Calculated properties

According to DFT-HSE06, CdHgTe2 in P3m1 (under 1 GPa) has a theoretical direct band gap of 0.441 eV. According to GW (G₀W₀@PBEsol), HfZrO4 in Pmmn (+1.5% biaxial strain parallel to (001)) has a theoretical direct band gap of 5.714 eV. According to DFT (LDA), CaSnCl4 in P4/nmm (under 4 GPa) has a theoretical direct band gap of 2.800 eV. At the LDA (VWN) level, GaAl2N3 in P3m1 shows a theoretical direct band gap of 3.035 eV. Measurements on GaAl2N3 (alloy, P63mc) find a band gap of 4.87 eV (film, optical transmittance and reflectance). According to DFT-PBE, Al5PAs3Sb in Imm2 has a theoretical direct band gap of 1.102 eV. At the PBE0@PBE level, In3Ga2AlN6 in P3m1 (+3% shear deformation between [11-20] and [1-100]) shows a theoretical direct band gap of 2.057 eV. At the PBE0@PBE level, Ge5SiN8 in I-4 (-2.4% biaxial strain parallel to (001)) shows a theoretical direct band gap of 4.762 eV. At the HSE06@PBE level, SnGe3Si2N8 in Pm (+0.8% strain applied along the [100] axis) shows a theoretical direct band gap of 3.625 eV. At the r2SCAN+rVV10 level, tetragonal SnO (+2.4% biaxial strain parallel to (001)) shows a theoretical direct band gap of 2.114 eV. In the lab, unstrained SnO (P4/nmm) shows a smallest direct gap of 2.5 eV. At the rSCAN level, LaScO3 in P3m1 (under 8 GPa) shows a theoretical direct band gap of 4.439 eV. Experiment gives LaScO3 (Pnma) at ambient pressure a band gap of 6.0 eV (onset of optical conductivity). According to HSE03, BaCaTi2O6 in Pmm2 (+4.5% uniaxial strain along [010], other dimensions held) has a theoretical direct band gap of 3.413 eV. According to PBE0, Al2S3 in P-3m1 has a theoretical direct band gap of 3.438 eV. Measurements on Al2S3 (α, P61) find a band gap of 4.1 eV (300 K).